Computed values

We ran r²SCAN+rVV10 on TlAgP2S6 (P-31c) and found that its volume is 21.9 Å3/atom.
When Y3Os2Si3 (Cmcm) is calculated with r2SCAN, the D_calc is 7.89 g/cm³, the cohesive energy of the solid is 6.17 eV atom⁻¹ and the electronic density of states at the Fermi level N(EF) is 0.33 per eV per atom.
When AgHgOBr (No. 51) is calculated with r²SCAN+rVV10, the D_calc is 7.71 g/cm³, the energy above the convex hull of competing phases is 60 meV atom⁻¹ and the cohesive energy of the solid is 2.44 eV atom⁻¹.
We ran PBEsol+DMFT at 600 K, paramagnetic on LaCrS₃ (No. 62) (double counting: following, kelvin: 600) and found that its DMFT band gap in the paramagnetic phase is 0.8 eV, its DMFT long-time local moment along one axis in the paramagnetic state, maximum over sites is 3.1 μB and its largest equal-time local moment along one axis in DMFT is 3.34 μB.
When RbPaO3 (Pm-3m) (temperature: 1200) is calculated with PET-MAD corrected by r²SCAN, the average linear CTE (300–1200 K, MD with a DFT-corrected MLIP) is 7.5 10⁻⁶/K, the thermal expansion anisotropy (max − min over the cell axes) from 300 K to 1200 K in MD with a DFT-corrected potential is 0.0 10⁻⁶/K and the magnitude of the mean linear thermal expansion coefficient from 300 to 1200 K is 7.5 10⁻⁶/K.
We ran r2SCAN on Na₂BaMnO₄F (No. 140) and found that its magnetic moment is 0.00 μB/atom.
We ran HSE06 on Rb₂Pt₃S₄ (No. 69) and found that its calculated band gap Eg is 2.42 eV.
When GdLuFe4 (R-3m) is calculated with the free ion's multiplets, the 300 K effective moment of the f-block ion in the free-ion limit is 7.9 μB.
When NaY(PO₄)F (No. 12) is calculated with HSE06, the calculated minimum direct band gap is 7.59 eV.
When Sr₃Fe₂O₅Cl₂ (No. 139) is calculated with r²SCAN+rVV10, the heat of formation is -2.61 eV atom⁻¹.
We ran r2SCAN on CrVO4-type titanium(III) orthophosphate and found that its site magnetic moment (max.) is 0.66 μB, its μ0M is 0.00 T and its energy by which FM order is favored over the best competing order is -38 meV per magnetic atom.
When Mg₅B₆O₁₄ (No. 2) is calculated with PBE0, the calculated band gap Eg is 7.80 eV.
We ran r²SCAN+rVV10 on KCaOs₄P₄ (No. 65) and found that its magnetic moment is 0.00 μB/atom.
We ran HSE06 on Tl₂AgCuF₆ (No. 225) and found that its calculated minimum direct band gap is 2.11 eV and its D_calc is 7.16 g/cm³.
We ran r²SCAN+U+rVV10 on NbVF6 (P-1) and found that its volume is 13.4 Å3/atom.
When Cu₅Sn₂S₇ (No. 5) is calculated with r2SCAN, the volume is 19.5 Å3/atom. In the lab, it shows a volume of 19.59 Å³/atom (293 K, diffraction).
We ran r2SCAN on AgPd₂SnSe₄ (No. 164) and found that its volume is 20.9 Å3/atom.
When Ni₅Cu₄Be₃ (No. 123) is calculated with r2SCAN, the shear modulus G is 87 GPa and the Young's modulus (Y) is 225 GPa.
When YNi4B4 (P42/nmc) is calculated with r2SCAN, the D_calc is 6.91 g/cm³, the energy above the convex hull of competing phases is 51 meV atom⁻¹, the cohesive energy of the solid is 5.73 eV atom⁻¹ and the electronic density of states at the Fermi level N(EF) is 0.60 per eV per atom.
When Li2BaPd (P4/nmm) is calculated with PBE, the D_calc is 3.89 g/cm³, the energy above the convex hull of competing phases is 80 meV atom⁻¹, the cohesive energy of the solid is 2.44 eV atom⁻¹ and the electronic density of states at the Fermi level N(EF) is 0.54 per eV per atom.
When Hg₂InGa₃Te₈ (No. 5) is calculated with r²SCAN+rVV10, the volume is 32.6 Å3/atom.
We ran r2SCAN on NbBi2 (I4/mcm) and found that its magnetic moment is 0.00 μB/atom.
We ran PBE on VB₂ (vanadium diboride) (No. 141) and found that its heat of formation is -0.73 eV atom⁻¹. As measured, VB2 (P6/mmm) has a formation enthalpy of -212.1 kJ/mol (298 K, solute-solvent drop calorimetry).
When SbSCl (antimony sulfochloride) (No. 26) is calculated with r²SCAN+D4, the heat of formation is -0.64 eV atom⁻¹.